HSE06 gives PbPtBr6 (R-3) a calculated minimum direct band gap of 2.32 eV. r²SCAN+rVV10 predicts that orthorhombic Pb6LaO7Br (Cmcm) has an average volume per atom of 21 Å³/atom. Experiment gives it a volume of 21.02 Å³/atom (293 K, diffraction). r2SCAN predicts that Ba2WCu2P4 (P42/nnm) has an E_f of -0.8 eV per atom. HSEsol gives cubic Cu3PS4 (P-43m) a net magnetization of 0.0 μB/atom.